Within DFT (r2SCAN), intermetallic InAl2 (No. 164) ((0001) in-plane biaxial strain of -3%) is found to have a computed band gap of 0.00 eV.
Within SCAN, AgCu2PTe4 (No. 121) (remark: doubtful: it includes the strain energy of another functional's geometry) is found to have a formation energy of -0.02 eV/atom.
As measured, unstrained CuInTe2 (I-42d) has a volume of 29.33 Å³/atom (diffraction). Within DFT (r2SCAN), copper indium telluride (CuInTe2) (No. 122) (-0.75% strain applied along the [001] axis) is found to have a volume of 30.3 Å³/atom.
hafnium cobalt germanide (HfCoGe) (No. 62) (+0.5% strain applied along the [010] axis) was studied in DFT (PBEsol), where its density of states within about 0.4 eV of the Fermi level equals 0.704 states/eV per atom, its energy relative to the unstrained cell equals 0.214 meV/atom and its uniaxial stress, positive in tension equals 0.904 GPa.
scandium iron zinc germanide (Sc2FeZn4Ge2) (No. 139) (cell parameters taken from Sc2FeAl4Ge2) was studied in DFT (r2SCAN), where its density of states within about 0.2 eV of the Fermi level equals 0.398 states/eV per atom, its spin polarisation near the Fermi level equals -18.40 %, its shear modulus (Hill average) equals 47.75 GPa, its Young's modulus (Hill average) equals 122.0 GPa, its elastic constant C11 equals 156.8 GPa and its elastic constant C12 equals 30.72 GPa.
Cd4Zn2S3Te3 (No. 8) was studied in HLE16, where its computed band gap equals 1.26 eV.
Within hybrid DFT (HSE06), Fe2Mg2OTe3 (No. 115) (magnetic configuration: parallel) is found to have a largest spin moment on one atom of 3.490 μB.
palladium silver bromide (PdAgBr6) (No. 12) was studied in r2SCAN+D3(BJ), where its lattice constant a equals 6.571 Å, its lattice constant b equals 10.74 Å, its lattice constant c equals 6.691 Å, its density equals 5.058 g/cm³, its mean distance to the nearest neighbour equals 2.512 Å and its β of the conventional cell equals 105.4 °.
Within DFT (r2SCAN), hafnium zirconium molybdenum oxide (HfZrMo4O16) (No. 5) is found to have a volume of 12.9 Å³/atom.
BiN2F5 (No. 71) ((100) in-plane biaxial strain of +1.5%) was studied in rev-vdW-DF2, where its volume equals 18.4 Å³/atom.
Within SevenNet-l3i5 (machine-learned potential), Mg3LaSc2 (P4/mmm) (remark: doubtful: it relaxed to a cell whose proportions differ from the given one's by over 8%) is found to have a bulk modulus of 45 GPa.
Within DFT (LDA), MnSiAl2 (I4/mmm) (remark: doubtful) is found to have a shear modulus (Hill average) of 58.88 GPa, a Young's modulus (Hill average) of 150.9 GPa, an elastic constant C11 of 184.1 GPa, an elastic constant C12 of 120.6 GPa, an elastic constant C13 of 45.06 GPa and an elastic constant C33 of 245.4 GPa.